Within r2SCAN+rVV10, C11H16Cl4 [P21] is found to have a mean Bader charge (C) of 0.05 e, a mean Bader charge (H) of 0.03 e and a mean Bader charge (Cl) of -0.24 e.

Na2TlInS4 [P2/m] was studied in r2SCAN, where its hole mass (along b) equals 0.78 m_e, its hole mass (at 4° from a) equals 1.4 m_e and its hole mass (at 4° from the normal to the ab plane) equals 9.9 m_e.

Within r2SCAN, CoNi2Ir [I-4m2] (remark: metallic, and in good metals electrons carry most of the heat) is found to have a bulk over shear modulus of 2.20, a longitudinal sound speed of 5.44 km/s, a transverse sound speed of 2.89 km/s, a mean sound speed of 3.23 km/s, a Debye temperature of 423 K and a minimum lattice thermal conductivity of 1.2 W/(m K).

HfGeTe [P4/nmm] was studied in r2SCAN, where its colour CIELAB (L*) equals 67, its colour CIELAB (a*) equals 0.00, its colour CIELAB (b*) equals -8 and its colour CIELAB (C*) equals 8.

SrScIr4 [F-43m] was studied in r2SCAN, where its states at the Fermi level per eV per atom of its element (Sr 4d) equals 0.14, its states at the Fermi level per eV per atom of its element (Sc 3d) equals 0.31 and its states at the Fermi level per eV per atom of its element (Ir 5d) equals 1.22.

Within r2SCAN, Sc2Pt2In [P4/mbm] is found to have a field gradient Vzz (Sc) of 3.73 ×10²¹ V/m², a field gradient's asymmetry (Sc) of 0.11, a quadrupole coupling size (Sc) of 19.9 MHz, a highest NQR line (Sc) of 4.25 MHz, a field gradient Vzz (In) of 10.7 ×10²¹ V/m² and a field gradient's asymmetry (In) of 0.00.

Within r2SCAN, HfZrSnN [P-6m2] (remark: metallic, and in good metals electrons carry most of the heat) is found to have an electronic thermal conductivity by Wiedemann Franz at 300 K of 36 W/(m K), a bulk over shear modulus of 1.89, a longitudinal sound speed of 5.15 km/s, a transverse sound speed of 2.87 km/s, a mean sound speed of 3.20 km/s, a Debye temperature of 370 K and a minimum lattice thermal conductivity of 0.92 W/(m K).

Within r2SCAN, NaLiNH [Pnma] is found to have an energy above hull of 0.0 meV/atom, a cohesive energy of 2.86 eV/atom and a density of 1.65 g/cm³.

K2Ca2AsP [P4mm] was studied in r2SCAN+rVV10, where its electron mass (in the ab plane) equals 0.27 m_e and its electron mass (along c) equals 0.44 m_e.

NaPuW2O8 [I-4] was studied in r2SCAN shifted to the HSE06 gap, where its onset of direct absorption at 1 per μm equals 3.15 eV, its theoretical onset above band gap equals 0.10 eV, its onset of direct absorption at 10 per μm equals 4.37 eV, its direct absorption at 589 nm equals 0.00 per μm and its efficiency of an ideal solar cell 0.5 μm thick by direct absorption equals 2.5 %.

Within r2SCAN, HoAgS2 [P41212] is found to have a distance to the next valence band of 0.00 eV.

CrB-type ZrNi was studied in r2SCAN (remark: metallic, and in good metals electrons carry most of the heat), where its electronic thermal conductivity by Wiedemann Franz at 300 K equals 30 W/(m K), its bulk over shear modulus equals 3.79, its longitudinal sound speed equals 5.14 km/s, its transverse sound speed equals 2.27 km/s, its mean sound speed equals 2.57 km/s, its Debye temperature equals 300 K and its minimum lattice thermal conductivity equals 0.83 W/(m K). Experimentally, ZrNi (Cmcm) has a Debye temperature of 270 K (CrB type).

C14H8Se2 [P21/c] was studied in r2SCAN+rVV10, where its volume equals 11.4 Å³ per atom. Measurements on it find a volume of 12.07 Å³/atom (298 K, diffraction).

Within r2SCAN+rVV10 shifted to the HSE06 gap, RbYTiS4 [P21/m] is found to have a refractive index at 589 nm (perpendicular to the ab plane) of 2.35, a refractive index at 589 nm (along b) of 2.41 and a refractive index at 589 nm (along a) of 2.52.

In3SbSe6 [P21/m] was studied in r2SCAN+rVV10, where its electron effective mass equals 0.62 electron masses.

Within r2SCAN+rVV10, RbInPu2Br8 [P2/m] is found to have a sizes of spin moments (with spin-orbit coupling, Pu) of 4.61 μB.

YbMn2Ge2 [I4/mmm] was studied in r2SCAN, where its log moment slope with log volume equals 0.64 and its hydrostatic bulk modulus equals 70.7 GPa.

SrLaGa4 [Immm] was studied in r2SCAN, where its formation energy equals -0.70 eV per atom.

C16H19NO3 [P-1] was studied in r2SCAN+SOC, where its valence spin splitting equals 0.00 meV, its valence spin splitting coefficient α equals 0.00 eV Å, its conduction spin splitting equals 0.00 meV and its conduction spin splitting coefficient α equals 0.00 eV Å.

Within r2SCAN, Hf2ZnGa3 [Cmmm] is found to have a states at the Fermi level of 0.35 per eV per atom.

La3Au3Ga [C2/m] was studied in r2SCAN, where its formation energy equals -0.84 eV per atom.

Li3PaZr2Se6 [C2/m] was studied in r2SCAN, where its states at the Fermi level equals 0.23 per eV per atom.

Within r2SCAN+rVV10, SrIn2Se2S2 [Cccm] is found to have an energy above hull of 13 meV/atom, a cohesive energy of 3.92 eV/atom and a density of 4.69 g/cm³.

HfTi2S [Cmcm] was studied in r2SCAN, where its formation energy equals -0.93 eV per atom.

TaV3Se8 [P-6m2] was studied in HSE06, where its theoretical band gap equals 0.00 eV.

Within r2SCAN, Y4Ru3Au [P4/mmm] is found to have a mean Bader charge (Y) of 1.55 e, a mean Bader charge (Ru) of -1.60 e and a mean Bader charge (Au) of -1.42 e.

PZT 50/50 [P4mm] was studied in r2SCAN, where its mean Bader basin volume (Pb) equals 20.6 Å³, its mean Bader basin volume (Zr) equals 10.1 Å³, its mean Bader basin volume (Ti) equals 7.2 Å³ and its mean Bader basin volume (O) equals 13.2 Å³.

MoMn4Ir [F-43m] was studied in r2SCAN, where its absorption of a small sphere in water (400 to 700 nm) equals 8.9 μm²/μm³ and its absorption of a small sphere in water (700 to 1350 nm) equals 2.6 μm²/μm³.

SrAu4Ga4 [P42/nmc] was studied in r2SCAN, where its width of hyperbolic range equals 0.00 eV and its mean interband ε2 from 800 to 2500 nm equals 51.

CaPtAuAl2 [I4mm] was studied in r2SCAN, where its states at Fermi level with spin-orbit coupling equals 0.46 per eV per atom.

Within r2SCAN, Zr3SiO [Cmcm] is found to have a bulk modulus of 162 GPa.

Within r2SCAN, Mg2ZrAl [P4/mmm] is found to have a permittivity at 633 nm (ε1) of 3.4 and a permittivity at 633 nm (ε2) of 17.